Calculated properties

crystal	symmetry	case	method	remark	result	experiment
cadmium lead sulfide (CdPb4S5)	No. 139	uniaxially strained by +2% along [100]	GGA-PBEsol	-	electron band mass 0.23 m_0	-
As5P3	P1	P1 order with 42% unlike pairs	PET-OMAD-S+D3(BJ) (machine-learned potential)	-	E_form 0.1 eV/atom	-
lead tin selenide (Pb3SnSe4)	No. 12	under an applied pressure of 1 GPa	GFN1-xTB (tight binding)	-	cell volume per atom 25 Å3/atom	-
hexagonal GaTe	P63/mmc	-	HSE06+D3(BJ)	-	calculated E_g (direct) 1.468 eV	GaTe (P63/mmc): smallest direct gap = 1.45 eV (film, optical transmission)
Ag4In3	I4/mmm	-	GGA-PBEsol	-	cell volume per atom 19 Å3/atom	-
intermetallic Y3RhZn2	No. 123	-	r²SCAN	doubtful	electronic density of states near the Fermi level (within about 0.2 eV) 0.676 states/eV per atom	-
strontium ruthenium germanide (SrRu2Ge2)	No. 139	-	LDA	-	cell volume per atom 18 Å3/atom	-
CaTaNbIr3	I4/mmm	-	PET-OMat-S (machine-learned potential)	-	E_form -0.4 eV/atom	-